Calculated properties

PW91 run on diantimony trioxide (space group P-3m1, #164) finished: cell volume per atom = 15 Å³ per atom; vs lab value: Sb2O3 (Fd-3m): volume 17.10 Å³/atom (diffraction)
MACE-MPA-0 (machine-learned potential) run on lanthanum yttriate (space group P-3m1, #164) finished: E_form = -3.6 eV per atom
optB88-vdW run on elemental silicon (space group C2/m, #12), [100] axis strained uniaxially by +1.2% finished: directionally averaged hole effective mass (harmonic mean) = 0.255 m0; vs lab value: unstrained Si (phase not stated): hole mass 0.16 m_e (lowest hole mass)
DFT-PBE run on strontium titanium oxide (space group P4mm, #99) finished: computed minimum direct band gap = 2.400 eV; vs lab value: SrTiO3 (cubic perovskite, Pm-3m): smallest direct gap 3.77 eV (single crystal, 300 K, spectroscopic ellipsometry)
DFT-PBEsol run on ScBi2FeO6 (space group R3), +2.4% biaxial strain in the (0001) plane finished: lattice constant a = 5.779 angstrom, c-axis lattice parameter = 13.81 angstrom, density = 7.668 g/cc, avg. NN distance r_NN = 2.072 angstrom, minimum first-shell distance around Sc = 2.062 angstrom, d_max from Sc to its first coordination shell = 2.202 angstrom
PET-MAD-S 1.6 (machine-learned potential) run on TaW3Si8 (space group C2/m), +1% uniaxial strain along [100] finished: E_strained − E_unstrained = 1.715 meV per atom, σ (uniaxial, tension positive) = 4.059 GPa
DFT-PBE run on platinum(IV) selenide, 2D form, ε_biax = +1.5% in plane finished: EA = 4.4 eV
MACE-MPA-0 (machine-learned potential) run on Al2AsP (space group R-3m, #166) finished: E_form = -0.3 eV per atom
DFT-PBEsol run on La3NbO7 (space group Cmcm, #63), [100] axis strained uniaxially by -1.2% (remark: doubtful) finished: electron effective mass = 1.41 m0
DFT-r2SCAN run on SnSiO4 (space group Cmmm, #65) finished: minimum optical phonon frequency ω_min at the Γ point (imaginary modes negative) = 150.4 cm^-1, average high-frequency dielectric constant = 3.742
DFT-PBEsol run on antifluorite dimagnesium plumbide, +3% uniaxial deformation along [001], cell otherwise fixed (remark: without LO-TO splitting) finished: highest Γ-point phonon frequency = 199 cm^-1
PET-OMat-S (machine-learned potential) run on Si6GeC5 (space group P31m, #157), biaxial ε_∥ = -1%, (0001) plane finished: E_strained − E_unstrained = 3.487 meV per atom, average in-plane stress (σ_xx + σ_yy)/2 (tensile > 0) = -4.785 GPa